First-principles data

DFT (r2SCAN) run on MoNb (space group Pm-3m), 1 + 1 superlattice finished: cell volume per atom = 16.7 Å3/atom
DFT (PBEsol) run on InAlN2 (space group R3m), -0.5% biaxial strain in the (0001) plane finished: strain perpendicular to the (0001) plane = 0.260 %
DFT (PBEsol) run on SnCs2Br4Cl2 (space group I4/mmm) finished: transverse wave speed cT in a polycrystalline solid = 1.218 km s⁻¹, Debye characteristic temperature from elastic data = 124.7 K
Stillinger-Weber (force field) run on Zn2HgTe3 (space group I-4m2) (remark: without LO-TO splitting) finished: highest optical phonon frequency at Γ = 270 1/cm
EAM (force field) run on L10 CuAu, at 12 GPa (remark: doubtful: it relaxed to a cell whose proportions differ from the given one's by over 8%) finished: cell volume per atom = 13.4 Å3/atom; vs observed: CuAu (P4/mmm) at ambient pressure: volume 14.39 Å³/atom (diffraction)
HSE06@PBE run on rutile-type SiO2, -2% uniaxial strain along [110] finished: calculated E_gap = 7.71 eV; vs observed: unstrained SiO2 (P42/mnm): optical gap 8.75 eV (single crystal, 290 K, optical absorption threshold)
DFT (r2SCAN) run on ZrHfC2 (space group P4/mmm) finished: cell volume per atom = 12.8 Å3/atom
DFT (PBEsol) run on hexagonal La2O3 (space group P-3m1) finished: cell volume per atom = 15.9 Å3/atom; vs observed: La2O3 (Ia-3): volume 18.62 Å³/atom (diffraction)
DFT-LDA run on fluorite-type NbH2 (space group Fm-3m) (remark: without LO-TO splitting) finished: highest optical phonon frequency at Γ = 1316 1/cm
DFT (PBEsol) run on AgZr2 (space group I4/mmm), +1.5% biaxial strain in the (001) plane finished: resistivity ρ at 300 K = 27.2 μΩ·cm
DFT (PBEsol) run on MoWN2 (space group Pmm2) finished: formation energy from the elements = -0.41 eV/atom
PBE+D4 run on bcc K, -2% uniaxial strain along [110] finished: mean density of states in a window of roughly ±0.2 eV centred on EF = 0.738 states/eV per atom, mean Fermi velocity ⟨vF⟩ = 8.331 10⁵ m/s, total energy per atom referenced to zero strain = -1.391 meV per atom, σ_uniaxial (tensile > 0) = 0.061 GPa